Calculated properties

Q: What does DFT-PBEsol give for Ni2AgSn [F-43m]?
A: The density of states within about 0.2 eV of the Fermi level is 0.636 states/eV per atom and the mean Fermi velocity is 5.599 10⁵ m/s.

Task: estimate the rev-vdW-DF2 result for WTiSe2Te2 [P-6m2] (+1% biaxial strain in the (0001) plane) (remark: doubtful: the average over energy may be far from the value at the Fermi level itself, and can even change the other way).
Answer: density of states within about 0.2 eV of the Fermi level 0.522 states/eV per atom

Q: What does DFT-PBE give for AuCuIn [Cmcm] (-1% biaxial strain in the (001) plane)?
A: The density of states within about 0.2 eV of the Fermi level is 0.275 states/eV per atom, the energy relative to the unstrained cell is 1.507 meV/atom and the mean in-plane stress, positive in tension is -1.256 GPa.

Task: estimate the DFT-PBEsol result for NiSe [F-43m].
Answer: density of states within about 0.2 eV of the Fermi level 0.962 states/eV per atom and mean Fermi velocity 5.495 10⁵ m/s

Task: estimate the DFT-r2SCAN result for Ga3AlN2P2 [Cm] ([010] axis strained by -2.4%, remaining dimensions unchanged).
Answer: density of states within about 0.2 eV of the Fermi level 0.029 states/eV per atom, energy relative to the unstrained cell 6.978 meV/atom and uniaxial stress, positive in tension -6.129 GPa

Q: What does DFT-PBEsol give for LaZn3C2 [P6/mmm] (remark: doubtful)?
A: The density of states within about 0.2 eV of the Fermi level is 0.350 states/eV per atom.

Q: What does SCAN give for PbSiAs2 [R3m]?
A: The density of states within about 0.2 eV of the Fermi level is 0.444 states/eV per atom.

In the lab, Pt (Fm-3m) shows a shear modulus of 61 GPa (polycrystal, 291 K, pure, cast), a Young's modulus of 173 GPa (fcc), a C11 of 347 GPa (cubic, single crystal, 298 K) and a C12 of 250.7 GPa (fcc, 298 K).
Task: estimate the DFT-PBEsol result for Pt [Fm-3m].
Answer: density of states within about 0.2 eV of the Fermi level 1.767 states/eV per atom, mean Fermi velocity 4.371 10⁵ m/s, shear modulus (Hill average) 65.73 GPa, Young's modulus (Hill average) 183.3 GPa, elastic constant C11 359.8 GPa and elastic constant C12 255.2 GPa

Q: What does DFT-PBE give for PtNiSi [F-43m]?
A: The density of states within about 0.2 eV of the Fermi level is 0.638 states/eV per atom and the mean Fermi velocity is 6.415 10⁵ m/s.

Q: What does DFT-PBE give for Pt2In3 [P-3m1]?
A: The density of states within about 0.2 eV of the Fermi level is 0.249 states/eV per atom, the Drude plasma energy (mean over directions) is 5.101 eV, the Drude plasma energy (in the basal plane) is 5.542 eV, the Drude plasma energy (along c) is 4.078 eV, the resistivity times mean free path, ρλ (mean over directions) is 18.52 10⁻¹⁶ Ω m² and the resistivity times mean free path, ρλ (in the basal plane) is 15.99 10⁻¹⁶ Ω m².

Task: estimate the DFT-PBE result for ZrMoN2 [P-3m1] (-1% uniaxial deformation along [1-100]).
Answer: density of states within about 0.2 eV of the Fermi level 0.327 states/eV per atom, mean Fermi velocity 3.491 10⁵ m/s, energy relative to the unstrained cell 1.197 meV/atom and uniaxial stress, positive in tension -3.763 GPa

Q: What does DFT-r2SCAN give for C15b Laves phase MgCu4Sn (remark: doubtful)?
A: The density of states within about 0.2 eV of the Fermi level is 0.140 states/eV per atom.

When NaCoF3 (Pnma) is measured, the ordered moment is 2.89 μB (for Co, at 4 K, by neutron diffraction, on a powder).
Task: estimate the DFT-PBE result for CaIrO3-type NaCoF3.
Answer: density of states within about 0.2 eV of the Fermi level 1.057 states/eV per atom, spin polarisation near the Fermi level -100 % and largest spin moment on one atom 2.676 μB

Task: estimate the DFT-PBEsol result for ScNbSi [Fmmm] (shear strain of +0.75% between the [001] and [010] directions).
Answer: density of states within about 0.2 eV of the Fermi level 0.601 states/eV per atom, energy relative to the unstrained cell 0.218 meV/atom and shear stress 0.538 GPa

Task: estimate the r2SCAN+rVV10 result for TaPtTe4 [P2/m].
Answer: density of states within about 0.2 eV of the Fermi level 0.567 states/eV per atom

Task: estimate the WC result for TiCo [P-6m2].
Answer: density of states within about 0.2 eV of the Fermi level 1.397 states/eV per atom and mean Fermi velocity 2.181 10⁵ m/s

Task: estimate the revPBE result for beta-LiPb (-2.4% uniaxial deformation along [110]).
Answer: density of states within about 0.2 eV of the Fermi level 0.369 states/eV per atom, mean Fermi velocity 12.99 10⁵ m/s, energy relative to the unstrained cell 1.008 meV/atom and uniaxial stress, positive in tension -1.012 GPa

Task: estimate the DFT-PBE result for fluorite-type SnO2 [Fm-3m].
Answer: density of states within about 0.2 eV of the Fermi level 0.015 states/eV per atom and energy relative to the P3221 structure -74.86 meV/atom

Q: What does SCAN give for AgInPCl [P-6m2]?
A: The density of states within about 0.2 eV of the Fermi level is 0.473 states/eV per atom and the mean Fermi velocity is 5.681 10⁵ m/s.

Q: What does DFT-PBEsol give for B2 RuTi [Pm-3m]?
A: The density of states within about 0.2 eV of the Fermi level is 0.267 states/eV per atom and the mean Fermi velocity is 6.361 10⁵ m/s.

Task: estimate the optB88-vdW result for InGa2AlSe6 [R3] (-0.8% biaxial strain parallel to (0001)) (remark: doubtful).
Answer: density of states within about 0.2 eV of the Fermi level 0.012 states/eV per atom

Q: What does revPBE give for YLaN2 [P4/mmm] (on the lattice of YLuN2)?
A: The density of states within about 0.2 eV of the Fermi level is 0.244 states/eV per atom and the mean Fermi velocity is 4.128 10⁵ m/s.

Q: What does optB86b-vdW give for ZrVC2 [R-3m]?
A: The density of states within about 0.2 eV of the Fermi level is 0.456 states/eV per atom and the mean Fermi velocity is 3.909 10⁵ m/s.

Q: What does revTPSS give for TiNb3Mo2C3 [P3m1]?
A: The density of states within about 0.2 eV of the Fermi level is 0.524 states/eV per atom.

Task: estimate the DFT-PBEsol result for WSi [P-6m2].
Answer: density of states within about 0.2 eV of the Fermi level 0.329 states/eV per atom, mean Fermi velocity 4.930 10⁵ m/s, shear modulus (Hill average) 117.8 GPa, Young's modulus (Hill average) 302.4 GPa, elastic constant C11 305.7 GPa and elastic constant C12 146.9 GPa

Q: What does DFT-PBE give for TaCu [R-3m]?
A: The density of states within about 0.2 eV of the Fermi level is 0.761 states/eV per atom and the mean Fermi velocity is 5.429 10⁵ m/s.

Task: estimate the WC result for InCuOTe [Pmm2] (on the lattice of ScCuOTe) (remark: doubtful).
Answer: density of states within about 0.2 eV of the Fermi level 0.286 states/eV per atom

Task: estimate the r2SCAN+D3(BJ) result for Nb2TiRe [P2/m] (+2.4% biaxial strain parallel to (001)).
Answer: density of states within about 0.2 eV of the Fermi level 0.940 states/eV per atom, energy relative to the unstrained cell 17.89 meV/atom and mean in-plane stress, positive in tension 7.056 GPa

Q: What does DFT-r2SCAN give for MoGeSi [Fdd2]?
A: The density of states within about 0.2 eV of the Fermi level is 0.236 states/eV per atom.

Q: What does DFT-PBE give for PtPdSi2 [Pmc21] (-3% biaxial strain parallel to (001)) (remark: doubtful: the k-mesh, or the interpolation on it, may be too coarse)?
A: The density of states within about 0.2 eV of the Fermi level is 0.259 states/eV per atom.

Task: estimate the AM05 result for CaZn2Si2 [P4/nmm].
Answer: density of states within about 0.2 eV of the Fermi level 0.206 states/eV per atom

Q: What does DFT-PBE give for PtFeCo3Ni3 [P4mm]?
A: The density of states within about 0.2 eV of the Fermi level is 1.128 states/eV per atom, the spin polarisation near the Fermi level is -66.66 % and the largest spin moment on one atom is 2.733 μB.